Computed values

AlNi$_6$Co (space group P4/mmm, No. 123) was studied in r²SCAN+DMFT at 600 K with a fixed double counting, paramagnetic, where its theoretical paramagnetic-phase band gap from dynamical mean-field theory equals 0.0 eV, its maximum DMFT instantaneous local moment √⟨m_z²⟩ equals 1.66 Bohr magnetons and its largest dynamically screened local magnetic moment along a single axis in the paramagnetic phase (DMFT) equals 1.08 Bohr magnetons.
Within r²SCAN+DMFT at 600 K with a fixed double counting, paramagnetic, Ti$_2$ScN$_3$ (space group Immm, No. 71) is found to have a theoretical paramagnetic-phase band gap from dynamical mean-field theory of 0.0 eV, a mass renormalisation factor within DMFT of 1.17, a DMFT Sommerfeld coefficient per mole of formula units of 5.7 mJ/(mol K²), a maximum DMFT instantaneous local moment √⟨m_z²⟩ of 1.42 Bohr magnetons and a largest dynamically screened local magnetic moment along a single axis in the paramagnetic phase (DMFT) of 0.10 Bohr magnetons.
Co$_2$Mg$_3$Tb$_4$ (space group P2/m, No. 10) was studied in PBEsol+DMFT at 600 K with a fixed double counting, paramagnetic (remark: 4f levels left out; 4f moments left out), where its theoretical paramagnetic-phase band gap from dynamical mean-field theory equals 0.0 eV, its mass renormalisation factor within DMFT equals 1.18, its DMFT Sommerfeld coefficient per mole of formula units equals 25.1 mJ/(mol K²), its maximum DMFT instantaneous local moment √⟨m_z²⟩ equals 1.44 Bohr magnetons and its largest dynamically screened local magnetic moment along a single axis in the paramagnetic phase (DMFT) equals 0.27 Bohr magnetons.
Within r²SCAN+DMFT at 600 K with a fixed double counting, paramagnetic, orthorhombic CoTe$_2$ is found to have a theoretical paramagnetic-phase band gap from dynamical mean-field theory of 0.0 eV, a maximum DMFT instantaneous local moment √⟨m_z²⟩ of 1.44 Bohr magnetons and a largest dynamically screened local magnetic moment along a single axis in the paramagnetic phase (DMFT) of 0.58 Bohr magnetons. As measured, it has a band gap of 0 eV (a metal, no gap).
Within r²SCAN+DMFT at 600 K with a fixed double counting, paramagnetic, Al$_5$Mn$_4$ (space group C2/m, No. 12) (double counting: fixed, bands: r2scan, kelvin: 600) is found to have a theoretical paramagnetic-phase band gap from dynamical mean-field theory of 0.0 eV, a DMFT persistent local moment of 2.36 Bohr magnetons and a maximum DMFT instantaneous local moment √⟨m_z²⟩ of 2.82 Bohr magnetons.
Within PBEsol+DMFT at 600 K, paramagnetic, Ti$_3$ScN$_4$ (space group R$\bar{3}$m, No. 166) (double counting: following, bands: pbesol, kelvin: 600) is found to have a theoretical paramagnetic-phase band gap from dynamical mean-field theory of 0.0 eV, a mass renormalisation factor within DMFT of 1.18, a DMFT Sommerfeld coefficient per mole of formula units of 8.9 mJ/(mol K²), a DMFT persistent local moment of 0.11 Bohr magnetons and a DMFT instantaneous local magnetic moment of 1.425 Bohr magnetons.
Sn$_3$Ti$_{10}$Sb$_3$ (space group P$\bar{6}$2m, No. 189) was studied in r²SCAN+DMFT at 600 K with a fixed double counting, paramagnetic, where its theoretical paramagnetic-phase band gap from dynamical mean-field theory equals 0.0 eV, its mass renormalisation factor within DMFT equals 1.31, its DMFT Sommerfeld coefficient per mole of formula units equals 63.0 mJ/(mol K²), its DMFT instantaneous local magnetic moment equals 1.654 Bohr magnetons and its DMFT persistent local moment equals 0.28 Bohr magnetons.
Within r²SCAN+DMFT at 600 K, paramagnetic, Rh$_2$NaO$_4$ (space group Fd$\bar{3}$m, No. 227) (double counting: following, bands: r2scan, kelvin: 600) is found to have a theoretical paramagnetic-phase band gap from dynamical mean-field theory of 0.0 eV, a mass renormalisation factor within DMFT of 1.24, a DMFT Sommerfeld coefficient per mole of formula units of 28.5 mJ/(mol K²), a largest dynamically screened local magnetic moment along a single axis in the paramagnetic phase (DMFT) of 0.23 Bohr magnetons and a maximum DMFT instantaneous local moment √⟨m_z²⟩ of 1.19 Bohr magnetons.